Calculated properties

ordered Sn₀.₂₅Si₀.₂₅Ge₀.₅ in R3m, neutral tin-on-silicon antisite defect (site 2 of 2), 32-site supercell / DFT-PBEsol / mean outward shift of the defect site's first shell of neighbours 0.146 Å / largest shift of a host atom 0.150 Å
Si5C2Ge3 in C2, P substituting for Ge (site 1 of 2), 1 in 9 / DFT-PBE / lattice constant a 11.29 Å / lattice constant b 5.136 Å / lattice constant c 7.975 Å / mean distance from the doped site to its 2 nearest neighbours 1.899 Å / change in volume per atom -1.506 %
(10-11)-oriented rhombohedral Bi surface in R-3m, 11.3 Å thick layer / SevenNet-0 (machine-learned potential) / surface energy 0.18 J/m² [observed: Bi (phase not stated): mean surface energy = 0.55 J/m² (523 K)]
ordered Mg₀.₅Zn₀.₅O, film, in (11-20) orientation,, parent-cubic {110} orientation, with a thickness of about 8 Å / PBE+D3(BJ) / electron affinity 3.51 eV
InGa₂N₂Sb in Cm, neutral antimony monovacancy, pure-element reservoirs, 30-atom supercell / DFT-PBEsol / defect formation energy 0.14 eV
TaNbCP in P-6m2, (11-20) surface, 4.0 Å film / DFT-PBE (remark: doubtful: the cells may differ in a second way, such as a distortion that only some of them made, so their differences needn't come from the stated change) / density of states within about 0.2 eV of the Fermi level 0.619 states/eV per atom
GaAl₂PSbAs in P1 / DFT-r2SCAN / computed band gap 1.47 eV
YScAl₄N₆ in Pm / DFT-PBE (remark: doubtful: it includes the strain energy of another functional's geometry) / energy of formation -1.42 eV per atom
(11-20)-oriented AgCrSe₂ surface in R3m, 5.6 Å thick layer / DFT-PBEsol / largest spin moment on one atom 3.437 μB
(100)-oriented AuCu surface in Pmmn, 7.0 Å thick layer / DFT-PBEsol / density of states within about 0.2 eV of the Fermi level 0.287 states/eV per atom
Pb3Se2Te in P21/m, (010) surface, 8.8 Å film / DFT-PBEsol / mean distance to the nearest neighbour 2.887 Å / distance between the film's outermost nuclei 6.979 Å / shortest distance between two atoms 2.847 Å
NaZnAs in P4/nmm / HSE06@PBE / computed widest gap near the Fermi level 1.205 eV / computed gap between filled and empty levels 1.205 eV
Li2ClF in P4/mmm / DFT-PBE / volume 13.2 Å³ per atom
bcc Co / MEAM (force field) / longitudinal speed of sound in a polycrystal 5.849 km/s / transverse speed of sound in a polycrystal 2.993 km/s / elastic Debye temperature 448.0 K [observed: Co (P63/mmc): longitudinal speed of sound = 5.73 km/s (polycrystal), transverse speed of sound = 3000 m/s; Co (hcp, P63/mmc): Debye temperature = 445 K]
Al2Se3 in Cc, (010) surface, 6.7 Å film / PBE0@PBE / computed band gap 3.69 eV [observed: bulk Al2Se3 (Cc): band gap = 3.1 eV]
(11-20)-oriented rhombohedral Sb surface, 8.7 Å thick layer / PET-MAD-S 1.6 (machine-learned potential) / surface energy 0.42 J/m²